We ran PBEsol on Tl5Sb4Bi (space group I-4m2) and found that its calculated band gap Eg is 0.0 eV. We ran PBE+D3(BJ) on Nb3ReS4Se4 (space group P3m1) (at 4 GPa) and found that its lattice parameter a is 3.285 angstrom, its cell parameter along the c axis is 23.41 angstrom, its theoretical density is 6.901 g/cm³, its mean distance to the closest neighbouring atom is 2.480 angstrom and its average distance from the Nb site to its 6 nearest neighbors is 2.505 angstrom. We ran TPSS on Ge5Si3 (space group Pmm2) (-1.5% uniaxial strain along [100]) (remark: doubtful: the k-points may have missed a band edge, or a crossing of bands) and found that its calculated band gap Eg is 0.5 eV. When Rb3NbO8 (space group I-42m) is calculated with PBE (remark: without LO-TO splitting), the maximum zone-center phonon frequency (no LO-TO splitting) is 882 1/cm. Experimentally, it has a highest zone-centre phonon of 838 cm⁻¹ (powder, Raman). When luzonite AlGa3As4 (space group P-43m) is calculated with PBE, the G_VRH is 40.63 GPa, the E_Hill is 100.3 GPa, the second-order elastic constant C11 is 101.4 GPa, the second-order elastic constant C12 is 43.76 GPa and the second-order elastic constant C44 is 51.16 GPa. When a sheet of CoCl2 is calculated with HSE06, the CBM depth below vacuum is 3.9 eV. When hexagonal Na3P (space group P63/mmc) is calculated with PBEsol, the lowest zone-centre optic mode frequency (negative when imaginary) is 86.79 1/cm. We ran rigid-ion Morse (force field) on Ti3SiO8 (space group P2/m) (-1.2% biaxial strain in the (001) plane) and found that its volume per atom is 10 A^3/atom. We ran RPBE on WMoO6 (space group P4/n) (remark: doubtful: it includes the strain energy of another functional's geometry) and found that its formation energy per atom is -1.9 eV per atom. When Al3GaAs4 (space group P-43m) is calculated with MACE-MPA-0 (machine-learned potential), the volume per atom is 23 A^3/atom. When zinc blende mercury telluride is calculated with PBE, the theoretical density is 7.382 g/cm³, the mean distance to the closest neighbouring atom is 2.884 angstrom, the lattice parameter a is 6.659 angstrom and the average distance from the Hg site to its 4 nearest neighbors is 2.884 angstrom. Experiment gives it a density of 8.076 g/cm³ (zincblende, 300 K) and a = 6.461 Å (zinc-blende). When ReTe2 (space group P-3m1) is calculated with LDA (remark: doubtful: it includes the strain energy of another functional's geometry), the energy relative to the 2H phase is 130.3 meV atom⁻¹.